Calculated properties

GGA-PBEsol predicts that Li2Zr3N4 in P3m1 has a V/N of 10.8 Å^3/atom.
r2SCAN meta-GGA gives MgS in #216 a V/N of 22.7 Å^3/atom. Measurements on MgS (Fm-3m) find a volume of 17.61 Å³/atom (diffraction).
r2SCAN meta-GGA predicts that Sr3VO4N in #14 has a V/N of 15.4 Å^3/atom.
r2SCAN meta-GGA gives Y3CuO in Cmcm a V/N of 20.4 Å^3/atom.
r2SCAN+rVV10 gives Mg2HfS4 in #65 a V/N of 19.9 Å^3/atom.
r2SCAN+rVV10 gives SiO2 in #10 a V/N of 14.8 Å^3/atom. In experiments on SiO2 (P3221), the volume is 12.56 Å³/atom (diffraction).
r2SCAN meta-GGA predicts that Pd2AlO6 in #10 has a V/N of 10.0 Å^3/atom.
HSE06 hybrid DFT gives Y3TaO7 in C2221 a V/N of 13.3 Å^3/atom. Experimentally, it has a volume of 13.17 Å³/atom (diffraction).